Calculated properties

Measurements on H4FeO2Cl2 (C2/m) find a = 7.352, b = 8.561, c = 3.637 Å (298 K, X-ray powder diffraction, on the paper's own axes). At the DFT-PBE level, H₄FeO₂Cl₂ (No. 12) (remark: doubtful) shows a lattice parameter a of 8.013 Å. In the lab, Rb (Im-3m) shows a volume of 87.10 Å³/atom (5 K, diffraction). At the DFT-PBE level, elemental rubidium (Rb) (No. 1) shows an atomic volume of 91.1 Å3/atom.